First-principles data

Calculations on a neutral vanadium vacancy (Vac_V) in VNi5 intermetallic (space group Cmmm) (36 atoms per supercell) with r²SCAN yield a mean radial displacement of the defect's first coordination shell (positive outward) of -0.017 Å and a largest displacement of a host atom of 0.069 Å.
With r2SCAN+rVV10, we obtain for Mn substituting for Nb in Nb3In (space group Pm-3n) (1 in 24) an average DOS within approximately ±0.4 eV of the Fermi level of 1.060 states/eV per atom, an electron spin polarization in an energy window around E_F of -4.52 %, a total magnetization of the cell of 4.252 Bohr magnetons and a largest local magnetic moment (spin contribution) of 3.919 Bohr magnetons.
Calculations on neutral interstitial Ag (Ag_i) in gold silver fluoride AuAgF6 (space group P312) (24 atoms per supercell) with r²SCAN yield a largest displacement of a host atom of 0.163 Å.
Calculations on Sc3Ag3TeSe5 (space group P31m) with r²SCAN yield a density of 6.002 g/cm3, a ⟨d_NN⟩ of 2.741 Å, a cell parameter a of 6.841 Å, a lattice parameter c of 6.695 Å, an average nearest-neighbor distance around Te (CN = 6) of 2.940 Å and an average nearest-neighbor distance around Se (CN = 6) of 2.813 Å.
Calculations on the (11-20) surface of CeAgGe (space group P63mc) (6.7 Å film) with PBEsol+SOC yield an electron work function of 3.69 eV.
Calculations on a (10-10)-oriented slab of ScZr2Zn6 intermetallic (~13 Å slab cut parallel to {11-20} of the hexagonal parent structure, with In occupying the outermost Zn sites) with GGA-PBEsol yield a ⟨d_NN⟩ of 2.650 Å, a distance between the outermost atomic planes of 11.78 Å and a separation between a replacement atom and the closest atom in the rest of the thin film of 2.899 Å.
With GGA-PBEsol, we obtain for a Gd atom occupying an Y lattice site (Gd_Y) in scheelite-type YVO4 (space group I4_1/a) (sublattice concentration 1/4) a total magnetization of the cell of 7 Bohr magnetons and a largest local magnetic moment (spin contribution) of 6.821 Bohr magnetons.
Calculations on the (111) surface of Mg2C (space group Fm-3m) (12.5 Å film) with HSE12s (remark: doubtful: it includes the strain energy of another functional's geometry) yield a surface formation energy of 0.99 J m-2.
Calculations on InGaAlSb3 (space group Amm2) with GGA-PBEsol yield a calculated energy band gap of 0.00 eV.
With MACE-MPA-0 (machine-learned potential), we obtain for a Sr atom occupying a Ca lattice site (Sr_Ca) (13-fold site) in calcium indium oxide Ca4In2O (space group I4_1/amd) (sublattice concentration 1/16) a substitutional energy of 0.29 eV.
Calculations on a (110)-oriented surface of zirconium tin telluride ZrSnTe4 (space group Imma) (14.0 Å thick film) with GGA-PBEsol yield an average DOS within approximately ±0.2 eV of the Fermi level of 0.308 states/eV per atom.
Calculations on a (100)-oriented surface of francium copper oxide FrCuO2 (space group Cmcm) (11.0 Å thick film) with r2SCAN+D4 yield an ionization potential (IP) of 3.61 eV.
Calculations on a (001)-oriented surface of yttrium hafnium nitride Y2Hf2N3 (space group C2/m) (5.5 Å thick film) with r2SCAN+SOC yield an electron work function of 3.70 eV.
With GGA-PBEsol, we obtain for a (010)-oriented CuAlSSe surface (space group Cc) (7.6 Å thick film) a surface formation energy of 0.53 J m-2.
Calculations on Mg2AgAuIn2Te6 (space group P1) with r²SCAN (remark: doubtful) yield a hole effective mass m_h* harmonically averaged over directions of 0.216 m₀.
With r²SCAN, we obtain for ScTi2Ru3 intermetallic (space group P4/mmm) a cell parameter a of 3.096 Å, a lattice parameter c of 9.403 Å, a density of 8.176 g/cm3, a ⟨d_NN⟩ of 2.661 Å and a minimum interatomic distance of 2.627 Å.
Calculations on a neutral Mg-on-Al antisite in MgY2AlN (space group P4/mmm) (40-atom cell) with HSE yield an average DOS within approximately ±0.4 eV of the Fermi level of 0.178 states/eV per atom.
Calculations on an In atom occupying a Pb lattice site (In_Pb) in magnesium lead fluoride MgPbF6 (space group R-3) (sublattice concentration 1/4) with r²SCAN yield a total magnetization of the cell of 1 Bohr magnetons and a largest local magnetic moment (spin contribution) of 0.139 Bohr magnetons.
With PBEsol+D3(BJ), we obtain for Ge5As (space group C2/m) (remark: doubtful: it includes the strain energy of another functional's geometry) a mixing energy relative to Ge and As in the R-3m structure of -16.08 meV/atom.
Calculations on a Pt atom occupying a Ni lattice site (Pt_Ni) in Ni3Ga7 intermetallic (space group Im-3m) (sublattice concentration 1/12) with HSE12s yield an average DOS within approximately ±0.4 eV of the Fermi level of 0.189 states/eV per atom.
Calculations on Al substituting for Cu in Bi2CuO4 (space group I4/mmm) (1 in 5) with r²SCAN yield a substitutional energy of -4.08 eV.
Calculations on a (010)-oriented surface of zirconium platinum germanide Zr2PtGe (space group P2_1/m) (3.9 Å thick film) with HISS+SOC yield an average DOS within approximately ±0.2 eV of the Fermi level of 0.717 states/eV per atom.
Measurements on CuInS2 (I-42d) find a formation enthalpy of -221.7 kJ/mol. With r²SCAN, we obtain for the copper indium sulfide CuInS2 (space group Pnma) an E_form of -0.59 eV atom⁻¹.
Calculations on a B atom occupying a C lattice site (B_C) (next to 5 Ti and 1 Zr) in TiZrCN (space group P4mm) (sublattice concentration 1/8) with PET-OMat-S (machine-learned potential) yield a substitutional energy of 0.79 eV.